{"compound": "Ge4P5N3", "space_group": "R3", "method": "DFT-PBEsol", "computed band-gap energy [eV]": 0.00}
{"compound": "LaVO4", "space_group": "P21/c", "method": "HISS", "computed widest gap in the density of states around EF [eV]": 5.850, "computed energy gap between occupied and unoccupied states [eV]": 5.850, "expt.": "band gap 3.5 eV (monoclinic monazite, powder)"}
{"compound": "ordered Rb0.5Li0.5Cl (100)", "space_group": "Cmcm, No. 63", "system": "6.1 Å film", "method": "DFT-HSE06", "mean nearest-neighbour distance [Å]": 2.527, "slab thickness between the outermost nuclei [Å]": 4.243, "minimum nearest-neighbour distance [Å]": 2.204}
{"compound": "LaPtPdAl2", "space_group": "P4/nmm, No. 129", "method": "DFT-PBEsol", "formation enthalpy [eV atom⁻¹]": -0.99}